compound; space group; case; functional; calculated largest energy gap near the Fermi level [eV]; calculated E_gap (HOMO-LUMO) [eV]; experimental value
orthorhombic ordered Hf0.25Zr0.75O2; Pmm2, #25; point defect V(O)× (site 4 of 6), calculated in a cell of 24 atoms; HSE06@PBE; 3.499; 1.850; -
rutile (titanium dioxide); -; point defect Hf(Ti), 1 of 8 replaced; GFN1-xTB (tight binding); 1.491; 1.491; undoped TiO2 (rutile, P42/mnm): band gap 3.0 eV (bulk)
LaAgO2; R-3m; Ba substituting for La, 1 in 7; DFT (PBE); 2.871; 0.000; -
orthorhombic CdMgSSe; Pmm2, #25; -; HSE06@PBE; 2.566; 2.566; -
orthorhombic zirconium silicate; Imm2, #44; -; r²SCANh; 6.272; 6.272; ZrSiO4 (amorphous): band gap 6.0 eV
Na2FeO4; Cmcm; -; r²SCAN+rVV10; 1.309; 1.309; -
c-boron arsenide; -; point defect Te(As), doped with 12.5% tellurium; PBEsol+D3(BJ); 0.980; 0.000; undoped BAs (zincblende, F-43m): band gap 1.83 eV (single crystal, UV-Vis transmission)
GaAlAsSb; Pmm2; under -3% of biaxial strain in the (001) plane ({001} on the underlying tetragonal axes); hybrid DFT (HSE06); 0.739; 0.739; -
tetragonal beryllium oxide; P42/mnm, #136; point defect N(O), doped with 12.5% nitrogen; TPSS; 4.794; 0.480; undoped BeO (P63mc): band gap 10.6 eV
rhombohedral bismuth telluride; R-3m, #166; -; r²SCAN+D3(BJ); 0.455; 0.455; band gap 0.13 eV (trigonal)
rock-salt magnesium sulfide; -; point defect Se(S), 1 of 16 replaced; HSE06@PBE; 3.728; 3.728; -
orthorhombic ZnGeCSe; I212121, #24; point defect Ga(Ge), with 12.5% gallium and +3% equibiaxial strain parallel to (100) in the ordered crystal's frame; DFT-LDA; 0.234; 0.000; -